Simulation summary

MgNdPtGe$_{2}$ (magnesium neodymium platinum germanide) (I$\bar{4}$m2)
functional: LDA+U
computed VBM–CBM gap: 0.00 eV

Li$_{3}$RhO$_{4}$ (lithium rhodium oxide) (Cmmm), +2% equibiaxial strain in (010)
functional: hybrid DFT (HSE06)
computed VBM–CBM gap: 2.21 eV

RbKAu$_{2}$Se$_{2}$ (rubidium potassium gold selenide) (P$\bar{3}$m1)
functional: DFT-PBEsol
Hill-averaged shear modulus G$_{H}$: 13.96 GPa
Hill-averaged Young's modulus: 37.25 GPa
second-order elastic constant C$_{11}$: 87.59 GPa
second-order elastic constant C$_{12}$: 66.67 GPa
second-order elastic constant C$_{13}$: 12.98 GPa
second-order elastic constant C$_{33}$: 37.20 GPa

In3GaP3As (Cm)
functional: GW (G0W0@r2SCAN)
computed smallest direct gap: 1.136 eV

MgMoSe$_{4}$ (magnesium molybdenum selenide) (C2/c), +3% equibiaxial strain in (010)
functional: DFT (LDA)
cell volume per atom: 23.7 Å³/atom

Au-Sn compound Au$_{5}$Sn (R32), at p = 10 GPa
functional: DFT (r2SCAN)
cell volume per atom: 17.3 Å³/atom
experimental value: Au5Sn (R32) at ambient pressure: volume 17.88 Å³/atom (diffraction)

LiBa$_{2}$NbO$_{6}$ (lithium barium niobium oxide) (Fm$\bar{3}$m)
functional: WC
remark: doubtful: a missing or small moment may come from starting with too little spin, or none
formation energy from the elements: -2.38 eV per atom

In$_{3}$PAsN (Imm2)
functional: optB88-vdW
formation energy from the elements: -0.07 eV per atom

HfNbC2 (R-3m), +1% biaxial strain in the (11-20) plane
functional: hybrid DFT (HSE06)
remark: doubtful: the average over energy may be far from the value at the Fermi level itself, and can even change the other way
near-Fermi-level density of states (DOS, window half-width ≈ 0.2 eV): 0.276 states/eV per atom

Au-Sn compound AuSn$_{2}$ (Fm$\bar{3}$m)
functional: rSCAN
remark: doubtful
avg. Fermi velocity v$_{F}$: 10.11 10⁵ m/s

Mg$_{3}$NbSbO$_{8}$ (R3m)
functional: DFT (r2SCAN)
largest normal-mode wavenumber at the simulation cell's Brillouin-zone center: 862.5 1/cm
enthalpy of mixing ΔH$_{mix}$ from the R$\bar{3}$m end members Mg$_{3}$Sb$_{2}$O$_{8}$ and Mg$_{3}$Nb$_{2}$O$_{8}$: -0.784 meV atom⁻¹

Hf3NbBi2P2 (P3m1)
functional: PET-OMAD-S (machine-learned potential)
second-order elastic constant C$_{44}$: 101.5 GPa
Voigt-Reuss-Hill Poisson ratio ν$_{VRH}$: 0.290
longitudinal acoustic velocity (polycrystalline average): 4.203 km/s
transverse acoustic velocity v$_{T}$ in polycrystalline form: 2.287 km/s
θ$_{D}$^el: 278.4 K

YHfN$_{2}$ (yttrium hafnium nitride) (R$\bar{3}$m)
functional: hybrid DFT (HSE06)
remark: without LO-TO splitting
top zone-centre optical mode: 568 1/cm

Ti2RhPtGa2 (P-6m2)
functional: hybrid DFT (HSE06)
near-Fermi-level density of states (DOS, window half-width ≈ 0.2 eV): 0.388 states/eV per atom

Cd$_{3}$Zn$_{3}$SeTe$_{5}$ (P3m1), +1% uniaxial deformation along [0001]
functional: PET-MAD-S 1.6+D3(BJ) (machine-learned potential)
strain energy: 0.666 meV atom⁻¹
axial stress under uniaxial loading (tensile positive): 0.721 GPa

Ni-Ag-Sn compound NiAg$_{2}$Sn$_{2}$ (P$\bar{6}$m2)
functional: DFT (LDA)
near-Fermi-level density of states (DOS, window half-width ≈ 0.2 eV): 0.389 states/eV per atom

Ca$_{3}$PBr$_{3}$ (Pm$\bar{3}$m), -1.5% strain along [001], no Poisson relaxation
functional: hybrid DFT (HSE06)
computed smallest direct gap: 2.455 eV

BeHgMnSe$_{3}$ (beryllium mercury manganese selenide) (Imm2)
functional: DFT-PBEsol
remark: not the ground state
near-Fermi-level density of states (DOS, window half-width ≈ 0.2 eV): 0.022 states/eV per atom
spin polarization ratio near the Fermi energy: 15.46 %
largest atomic spin magnetic moment: 4.230 μ_B

AlIn$_{3}$P$_{3}$As (Pm)
functional: r2SCAN+rVV10
remark: doubtful: it includes the strain energy of another functional's geometry
formation energy from the elements: -0.42 eV per atom

3R beta-CuCNS, +2% strain along [11$\bar{2}$0], no Poisson relaxation
functional: BLYP
computed VBM–CBM gap: 2.41 eV
experimental value: unstrained CuCNS (beta, hexagonal (rhombohedral), R3m): band gap 3.6 eV (powder, UV-visible absorption)

LaThN$_{2}$I (P2$_{1}$/m)
functional: MACE-MPA-0 (machine-learned potential)
cell volume per atom: 26.5 Å³/atom

CdHg$_{4}$Zn$_{3}$S$_{8}$ (cadmium mercury zinc sulfide) (P3m1)
functional: DFT-PBEsol
formation energy from the elements: -0.45 eV per atom

Be3ZnSe4 (P-43m), at 10 GPa
functional: GFN1-xTB (tight binding)
lowest Γ-point phonon frequency excluding acoustic modes (imaginary reported as negative): 110.3 1/cm

ferroelectric LiNbO3 (R3c)
functional: GW (G0W0@PBEsol)
computed VBM–CBM gap: 5.27 eV
experimental value: optical gap 3.81 eV (optical absorption)

LaYMo2N6 (Pm), -2.4% uniaxial strain along [001]
functional: DFT-PBEsol
remark: doubtful
average high-frequency dielectric constant: 8.104
direction-averaged n(0): 2.847

Sr$_{2}$CaGaN$_{3}$ (strontium calcium gallium nitride) (P4/mmm), shear strain of +3.6% between the [110] and [001] directions
functional: hybrid DFT (HSE06)
computed VBM–CBM gap: 0.40 eV

AgCd$_{2}$InS$_{4}$ (silver cadmium indium sulfide) (I$\bar{4}$2m), -3% equibiaxial strain in (001)
functional: DFT (r2SCAN)
remark: doubtful
average high-frequency dielectric constant: 6.049
direction-averaged n(0): 2.459

Cs2Na2Mg4As3P (I4mm)
functional: SCAN+rVV10
computed VBM–CBM gap: 1.22 eV

Hf-Pd compound HfPd$_{2}$ (Fddd)
functional: DFT (r2SCAN)
formation energy from the elements: -0.83 eV per atom

Ti-Ag compound TiAg$_{2}$ (I4/mmm)
functional: DFT (r2SCAN)
computed VBM–CBM gap: 0.00 eV

BeZnGe$_{2}$As$_{4}$ (I$\bar{4}$), shear strain of +4.5% between the [100] and [001] directions
functional: DD-RSH-CAM
computed VBM–CBM gap: 0.99 eV

IF5 (Cmc21)
functional: DFT (LDA)
remark: without LO-TO splitting
top zone-centre optical mode: 654 1/cm